When NbAlHfN₃ (P3̄m1, trigonal) (ordered, space group P3̄m1, 33% unlike pairs) is calculated with TASK, the calculated energy band gap is 0.00 eV. When scheelite-type VYO₄ is calculated with HSE06, the calculated energy band gap is 4.49 eV. Experiment gives VYO4 (I41/amd) an optical gap of 3.7 eV (powder, 295 K, inflection point of the photoluminescence excitation edge). When orthorhombic PbCsBr₃ ((010)-plane biaxial strain: -1%) is calculated with HSE06@PBE, the calculated energy band gap is 3.59 eV. When MoTiS₂Se₂ (P3m1, trigonal) is calculated with r2SCAN+D3(BJ), the calculated energy band gap is 0.00 eV. When Bi₂CuNaO₂S₂ (P4̄m2, tetragonal) is calculated with evGW0@r2SCAN, the calculated energy band gap is 1.49 eV. We ran r2SCAN+D3(BJ) on GaB3N2As2 (Pmm2) and found that its calculated energy band gap is 0.20 eV. We ran HSE06 on CoScBC (Pm, monoclinic) (ordered, space group Pm, 33% unlike pairs) and found that its calculated energy band gap is 0.00 eV. When TiHfP (P6̄2m, hexagonal) (+1% uniaxial strain parallel to [112̄0]) is calculated with PBEsol, the calculated energy band gap is 0.00 eV.